Compound & Space group & Case & Functional & Remark & Result & measured \\
\hline
Al$_5$ScN$_6$ & No. 155 & - & mBJ & - & theoretical largest energy gap near the Fermi level 3.855 eV; theoretical HOMO-LUMO energy gap ΔE$_{HL}$ 3.855 eV & - \\
BaNa$_4$S$_2$Br$_2$ & No. 123 & neutral O in an interstitial position, 36-atom cell & HSE06@PBE & - & theoretical largest energy gap near the Fermi level 3.170 eV; theoretical HOMO-LUMO energy gap ΔE$_{HL}$ 3.170 eV & - \\
ScAlN2 & Pmn21 & neutral Sc vacancy, 32-atom cell & PBEsol & - & theoretical largest energy gap near the Fermi level 2.006 eV; theoretical HOMO-LUMO energy gap ΔE$_{HL}$ 0.000 eV & - \\
GaScMgO$_4$ & No. 160 & neutral Sc-on-Mg antisite, 28-atom cell & PBEsol & - & theoretical largest energy gap near the Fermi level 3.096 eV; theoretical HOMO-LUMO energy gap ΔE$_{HL}$ 0.000 eV & - \\
K2GeF6 & P-3 & neutral K vacancy, 27-atom cell & r²SCAN & - & theoretical largest energy gap near the Fermi level 7.194 eV; theoretical HOMO-LUMO energy gap ΔE$_{HL}$ 0.000 eV & - \\
ordered Cd0.25Zn0.75Se0.25S0.25Te0.5 & Cm & S-site Br (Br(S)), 1 out of 4 & r²SCAN & - & theoretical largest energy gap near the Fermi level 1.262 eV; theoretical HOMO-LUMO energy gap ΔE$_{HL}$ 0.000 eV & - \\
Zr2N2S & P63/mmc & neutral S vacancy, 40-atom cell & B3LYP & - & theoretical largest energy gap near the Fermi level 1.078 eV; theoretical HOMO-LUMO energy gap ΔE$_{HL}$ 0.904 eV & Zr2N2S (P63/mmc): optical gap = 2.9 eV (film, nanostructure, 99 nm, ellipsometry) \\
rutile GeO$_2$ & - & under -2% of biaxial strain in the (001) plane & PBE & - & theoretical largest energy gap near the Fermi level 1.323 eV; theoretical HOMO-LUMO energy gap ΔE$_{HL}$ 1.323 eV & unstrained GeO2 (rutile, P42/mnm): band gap = 4.68 eV \\
Ga$_5$In$_2$P$_7$ & No. 44 & Hg-on-Ga substitution (site 1 of 3), 20% Hg & AM05 & - & theoretical largest energy gap near the Fermi level 0.432 eV; theoretical HOMO-LUMO energy gap ΔE$_{HL}$ 0.000 eV & - \\
Al$_2$Ga$_3$ScN$_6$ & No. 8 & C-on-N substitution (next to 2 Ga and 2 Sc), 5.56% C & HSE06 & doubtful & theoretical largest energy gap near the Fermi level 2.097 eV & - \\
Bi4Sb2Te9 & P-1 & - & HSEsol & - & theoretical largest energy gap near the Fermi level 0.627 eV; theoretical HOMO-LUMO energy gap ΔE$_{HL}$ 0.627 eV & - \\
FeBiO$_2$S & No. 99 & neutral F in an interstitial position, 30-atom cell & PBE & - & theoretical largest energy gap near the Fermi level 0.636 eV; theoretical HOMO-LUMO energy gap ΔE$_{HL}$ 0.000 eV & - \\
ZnCd$_3$S$_4$ & No. 215 & Al-on-Zn substitution, 1 in 4 & vdW-DF-cx & - & theoretical largest energy gap near the Fermi level 1.338 eV; theoretical HOMO-LUMO energy gap ΔE$_{HL}$ 0.000 eV & - \\
Cd$_4$CsAs$_3$ & No. 123 & Rb-on-Cs substitution, 1 in 4 & PBE0@PBE & - & theoretical largest energy gap near the Fermi level 1.218 eV; theoretical HOMO-LUMO energy gap ΔE$_{HL}$ 1.218 eV & - \\
In$_4$P$_2$AsSb & No. 38 & neutral missing In atom (next to 2 As and 2 P), 32-atom cell & r²SCAN & - & theoretical largest energy gap near the Fermi level 0.349 eV; theoretical HOMO-LUMO energy gap ΔE$_{HL}$ 0.000 eV & - \\
AlIn$_2$P$_3$ & No. 156 & As-on-P substitution (next to 4 In), 1 in 12 & PBE0@PBE & - & theoretical largest energy gap near the Fermi level 2.336 eV; theoretical HOMO-LUMO energy gap ΔE$_{HL}$ 2.336 eV & - \\
YSc2AlN4 & Cm & O substituting for N (next to 1 Al, 4 Sc and 1 Y), 1 in 16 & PBEsol & - & theoretical largest energy gap near the Fermi level 0.413 eV; theoretical HOMO-LUMO energy gap ΔE$_{HL}$ 0.000 eV & - \\
Li$_4$GeO$_4$ & No. 63 & - & revTPSS & - & theoretical largest energy gap near the Fermi level 4.341 eV; theoretical HOMO-LUMO energy gap ΔE$_{HL}$ 4.341 eV & - \\
Cs$_3$TeF & No. 221 & As-on-Te substitution, 1 in 7 & HSE06@PBE & doubtful: the run may have ended in a false, metastable or unconverged electronic or spin state & theoretical largest energy gap near the Fermi level 1.668 eV; theoretical HOMO-LUMO energy gap ΔE$_{HL}$ 0.000 eV & - \\
GeSi$_2$O$_6$ & No. 5 & Al-on-Si substitution, 12.5% Al & AM05 & - & theoretical largest energy gap near the Fermi level 4.574 eV; theoretical HOMO-LUMO energy gap ΔE$_{HL}$ 0.000 eV & - \\
B$_2$NP & No. 8 & - & r2SCANh & - & theoretical largest energy gap near the Fermi level 1.595 eV; theoretical HOMO-LUMO energy gap ΔE$_{HL}$ 1.595 eV & - \\
InAl4Sb5 & Cm & - & HSEsol & - & theoretical largest energy gap near the Fermi level 1.461 eV; theoretical HOMO-LUMO energy gap ΔE$_{HL}$ 1.461 eV & - \\
LaYO3 & R32 & neutral O vacancy (site 1 of 2), 40-atom cell & HSE06 & - & theoretical largest energy gap near the Fermi level 3.722 eV; theoretical HOMO-LUMO energy gap ΔE$_{HL}$ 1.516 eV & - \\
WMoS2Se2 & P-6m2 & under +1.5% of biaxial strain in the (0001) plane (on the ordered crystal's own axes) & LDA & - & theoretical largest energy gap near the Fermi level 0.284 eV; theoretical HOMO-LUMO energy gap ΔE$_{HL}$ 0.284 eV & WMoS2Se2 (alloy, P63/mmc): optical gap = 1.74 eV (nanostructure, UV-Vis absorbance) \\